First-principles data

1. CdGa4P4Se [Cm]: hybrid DFT (HSE06) calculated band gap 2.14 eV
2. tetragonal Hf1 Nb2 Si2 Zr1(100) slab [I4mm], 7.6 Å film: hybrid DFT (HSE06) calculated band gap 0.00 eV
3. tetragonal Fe2 Pd1 Ti3 [P4/mmm]: hybrid DFT (HSE06) calculated band gap 0.00 eV
4. tetragonal Al1 C2 Hf1(110) slab [P4/mmm], 13.5 Å film: HISS calculated band gap 0.00 eV
5. ilmenite-type CaSnO3: r²SCAN0 calculated band gap 5.95 eV [measured: band gap 4.4 eV (powder, optical absorption)]
6. monoclinic Fe1 Ge2 Na1 O6(110) slab [C2/c], 13.1 Å film: PBEsol+DMFT (remark: not the ground state) calculated band gap 4.06 eV
7. Al2 Co1 Ni2 Ti1, thin (010)-oriented layer, about 12 Å thick (on the ordered crystal's own axes), with Ge for the outermost Al: DFT (LDA) calculated band gap 0.00 eV
8. orthorhombic Ca1 In4 Ir1 [Pmma]: DFT (LDA) calculated band gap 0.00 eV
9. FeZn2 [Cmcm], (001) surface, 6.3 Å film: hybrid DFT (HSE06) calculated band gap 0.00 eV
10. hexagonal Ru3 Ta1 [P63/mmc]: DFT-PBEsol calculated band gap 0.00 eV
11. monoclinic Au5 Sb2 Sn2(010) slab [C2/m], 8.9 Å film: DFT-PBEsol calculated band gap 0.00 eV
12. hexagonal Al3 Rh1(11-20) slab [P63/mmc], 8.5 Å film: r²SCAN+D3(BJ) calculated band gap 0.00 eV
13. CaCu2Al [R3m]: HSE12s calculated band gap 0.00 eV
14. monoclinic Br3 Cs1 Zn1 [C2/m]: GAM calculated band gap 3.64 eV
15. Y2Au2Pb [P42/mnm], (100) surface, 15.9 Å film: hybrid DFT (HSE06) calculated band gap 0.00 eV
16. SrPbTa2O7 [C2]: DFT (LDA) calculated band gap 2.91 eV
17. orthorhombic Bi1 Ca1 Li1(100) slab [Pnma], 11.5 Å film: DFT (r2SCAN) calculated band gap 0.78 eV
18. Gd2S3-type Y2O3: hybrid DFT (HSE06) calculated band gap 4.32 eV [measured: Y2O3 (Ia-3): band gap 5.5 eV]
19. Sc3NiAl5 [P-62m], (10-10) surface, 11.6 Å film: hybrid DFT (HSE06) calculated band gap 0.00 eV
20. monoclinic ordered Ta0.5Nb0.5Ge2 [C2/m]: r²SCAN+SOC calculated band gap 0.00 eV
21. monoclinic ordered Sn0.4Ge0.2Si0.4(001) slab [C2/m], 11.5 Å film, hydrogen-capped: HSEsol calculated band gap 0.94 eV
22. YNbSi [P4/nmm], (100) surface, 5.9 Å film: r²SCAN+D3(BJ) calculated band gap 0.00 eV
23. CdHgZn8S2Te8 [Cm]: DFT (r2SCAN) calculated band gap 0.46 eV
24. monoclinic Cu5 Pt7 [C2/m]: WC calculated band gap 0.00 eV